DFT results

crystal, space group, method, volume [Å³/atom], measured
β-cristobalite-type GeO2, "I-42d, #122", PET-MAD-S 1.6+D3(BJ) (machine-learned potential), 16, GeO2 (P42/mnm): volume 9.21 Å³/atom (diffraction)